First-principles data

tin monoselenide, 2D sheet, +2% biaxial strain in its plane | PBE (remark: doubtful: the k-points may have missed a band edge, or a crossing of bands) | E_vac − E_CBM 3.45 eV
TiMo in Cmmm, -0.8% uniaxial strain along [010] | SevenNet-l3i5 (machine-learned potential) (remark: without LO-TO splitting) | highest-frequency Γ mode without LO–TO splitting 225 cm⁻¹
hexagonal zinc telluride in P6_3mc, -3% uniaxial strain along [0001], other dimensions held | PBEsol | lowest zone-centre optic mode frequency (negative when imaginary) 34.61 cm⁻¹
TiTaW2 in P4/mmm | MS2 | formation energy per atom 0.01 eV per atom
FeCo2Pt4 in R-3m | EAM (force field) | bulk modulus B 233 GPa
InGa2Al3Sb6 in Cm | PBEsol+D3(BJ) (remark: doubtful: it includes the strain energy of another functional's geometry) | formation energy per atom -0.03 eV per atom
HfGe2Si3N8 in C2, -1% biaxial strain in the (001) plane | rSCAN | theoretical bandgap energy 2.47 eV
In3Se2S, 2D sheet | r²SCAN (remark: doubtful) | E_vac − E_CBM 4.26 eV
wurtzite AlN in P63mc, -1.6% biaxial strain in the (10-10) plane | r2SCAN+D3(BJ) | electron band mass 0.32 m_e
Cd4InGaO6 in P2/m | PBEsol | formation energy per atom -1.11 eV per atom
Sc2AlSb3 in P-6m2 | optB88-vdW | formation energy per atom -0.56 eV per atom
ordered Cd0.5Zn0.5O in P3m1, +1% biaxial strain in the (0001) plane | PBE | elastic strain energy 1.125 meV/atom | mean biaxial stress (tension positive) 1.338 GPa
Ge2Sn9C in P3m1 | GFN1-xTB (tight binding) (remark: without LO-TO splitting) | highest-frequency Γ mode without LO–TO splitting 544 cm⁻¹
rock-salt RbH in Fm-3m, -3% biaxial strain in the (001) plane | PBE | hole effective mass (harmonic mean over directions) 0.811 m_e
CdSn3O4 in P4mm | rev-vdW-DF2 | electronic DOS in a window of about ±0.2 eV centered on the Fermi energy 0.067 states/eV per atom
ordered In0.75Al0.25P in P-4m2, on the lattice of Ga3AlP4 | PBE | theoretical lowest direct bandgap 1.464 eV; vs experiment: In0.75Al0.25P (alloy, P63mc): band gap 2.05 eV (nanostructure, 300 K, cathodoluminescence)
MnFe2PdNi8 in P4mm | PBE | atomic volume 11.6 Å³ per atom
1T-TaSe2 in P-3m1, -0.75% biaxial strain in the (0001) plane | LDA | lowest zone-centre optic mode frequency (negative when imaginary) 159.5 cm⁻¹
VTaO4 in Cmmm, at 20 GPa | MS2 | electronic DOS in a window of about ±0.2 eV centered on the Fermi energy 0.276 states/eV per atom | near-E_F spin polarization 73.03 % | largest local spin magnetic moment μ_spin 1.676 Bohr magnetons
LiCaTl2 in F-43m | PET-MAD-S 1.6 (machine-learned potential) (remark: without LO-TO splitting) | highest-frequency Γ mode without LO–TO splitting 239 cm⁻¹
aluminium tantalate in P2/c, at 5 GPa | PET-OMat-S (machine-learned potential) | atomic volume 10.1 Å³ per atom; vs experiment: AlTaO4 (C2/m) at ambient pressure: volume 11.73 Å³/atom (diffraction)
AlBAsSb in R3m, at 1 GPa | RPBE | atomic volume 20.1 Å³ per atom
W2MoGe3Si3 in Cm, +1.5% biaxial strain in the (001) plane, other dimensions held | rev-vdW-DF2 | electronic DOS in a window of about ±0.2 eV centered on the Fermi energy 0.172 states/eV per atom
ordered Sn0.75Ge0.25O2 in C2/m, -1.6% uniaxial strain along [010] | PBE | electron band mass 0.18 m_e